compound; space group; system; theory; remark; bulk elastic modulus [GPa]; lab value
trigonal YMgTlCl6; P312, No. 149; -; HSE06; -; 17; -
trigonal Rb2CsAt3; P-3m1, No. 164; -; LDA; -; 13; -
orthorhombic V2TaC2; Immm, No. 71; -; HSE06; -; 258; -
InGa5As6; P3m1; -; PBEsol; -; 65; -
tetragonal SnSi5; I-4m2, No. 119; -; WC; -; 80; -
Ba3Sn2S7; I4/mmm; -; PBEsol; -; 54; -
tetragonal GaZn3Ba; I4mm, No. 107; -; PET-OMat-S (machine-learned potential); -; 42; -
orthorhombic HgCd2MgTe4; Amm2, No. 38; -; PET-OMat-S+D3(BJ) (machine-learned potential); -; 38; -
rock-salt CaTe; Fm-3m; -; r2SCAN; -; 40; bulk modulus = 42 GPa (powder)
orthorhombic Sn2InPtBa; Imm2, No. 44; -; HSE06; -; 64; -
tetragonal MnCuScGe2; I-4m2, No. 119; -; PBEsol; -; 112; -
monoclinic Mg2Ba4Sb3As; Cm, No. 8; -; PBEsol; -; 34; -
cubic FeSi; Pm-3m, No. 221; P = 12 GPa; r2SCAN; -; 326; FeSi (Pm-3m): bulk modulus = 225 GPa (powder, experimental equation of state to 67 GPa)
cubic Pd3NiSi8; Pm-3m, No. 221; -; PET-OMat-S (machine-learned potential); -; 128; -
monoclinic GaIn3Co2Fe; C2/m, No. 12; -; PBEsol; doubtful; 117; -
orthorhombic AuAgLu2Ba2Se2Te4; Amm2, No. 38; -; PET-OMAD-S (machine-learned potential); -; 42; -
orthorhombic ZrSc2N2; Immm, No. 71; -; PBEsol; -; 163; -
tetragonal Co8Mo; I4/mmm, No. 139; -; PET-OMat-S (machine-learned potential); -; 177; -
FeMnNi; I4mm; -; MACE-MPA-0 (machine-learned potential); -; 112; -
tetragonal AlYLa2N; P4/mmm, No. 123; -; LDA; -; 81; -
monoclinic ZnCa2O2Br2; C2/m, No. 12; -; PBEsol; -; 49; -
monoclinic In2HgCu2Se4S; Cm, No. 8; -; PET-OMAD-S (machine-learned potential); -; 59; -
monoclinic Al2Ag2Se3S; C2, No. 5; -; r2SCAN; doubtful: two programs disagree under PBEsol; 57; -
orthorhombic Zn3Mg2S2Te3; Imm2, No. 44; -; PBEsol; -; 50; -
tetragonal In2PdNi; P4/mmm, No. 123; -; r2SCAN; -; 135; -
orthorhombic W2Nb2VTaC6; Amm2, No. 38; -; MACE-MPA-0 (machine-learned potential); -; 342; -
monoclinic YAcRb2Te4; P2/m, No. 10; -; PBEsol; -; 27; -
LiIn2SbS2; I-4m2; -; PET-OMat-S (machine-learned potential); -; 35; -
monoclinic Al6AsPS4; C2/m, No. 12; -; PBEsol; -; 86; -
rhombohedral CuFeSr2O6; R-3, No. 148; -; PBEsol; -; 156; -
tetragonal SnGaAgS4; I-4, No. 82; -; PET-OMAD-S (machine-learned potential); -; 34; -
CdY3N; Pmmm; -; PET-OMat-S (machine-learned potential); -; 61; -